{"formula": "SrZrO3 (strontium zirconate)", "sg": "P63/mmc, no. 194", "xc": "rigid-ion Morse (force field)", "highest zone-centre vibration of the computed cell [cm⁻¹]": 999.0}
{"formula": "Sc2NiZn", "sg": "P4/mmm, no. 123", "xc": "PBEsol", "volume [Å³/atom]": 16.6}
{"formula": "PbGeSi", "sg": "C2/m", "xc": "r2SCAN+rVV10", "energy of formation [eV/atom]": 0.24}
{"formula": "Sr3V2O8 (strontium orthovanadate)", "sg": "R-3m, no. 166", "case": "(10-10) in-plane biaxial strain of -3%", "xc": "r2SCAN+SOC", "calculated band gap [eV]": 4.06, "experiment": "unstrained Sr3V2O8 (R-3m): band gap 3.45 eV (powder, 295 K, UV-visible diffuse reflectance)"}
{"formula": "Zr2InN MAX phase", "case": "uniaxial strain ∥ [0001]: +1.5%, transverse dimensions constant", "xc": "PET-OMat-S (machine-learned potential)", "lowest optical phonon at the zone centre (negative if imaginary) [cm⁻¹]": 60.63}
{"formula": "F (fluorine)", "sg": "R-3m, no. 166", "case": "P = 1.5 GPa", "xc": "HSE06+D3", "volume [Å³/atom]": 13.7}
{"formula": "FeIr2Cd3", "sg": "P4/mmm, no. 123", "xc": "HSE06", "remark": "not the ground state", "volume [Å³/atom]": 16.7}
{"formula": "Al2Se5", "sg": "I4/m", "case": "+2% uniaxial strain along [100], other dimensions held", "xc": "r²SCAN", "lowest optical phonon at the zone centre (negative if imaginary) [cm⁻¹]": 79.94, "mean electronic relative permittivity": 8.000, "long-wavelength refractive index (mean over directions)": 2.828}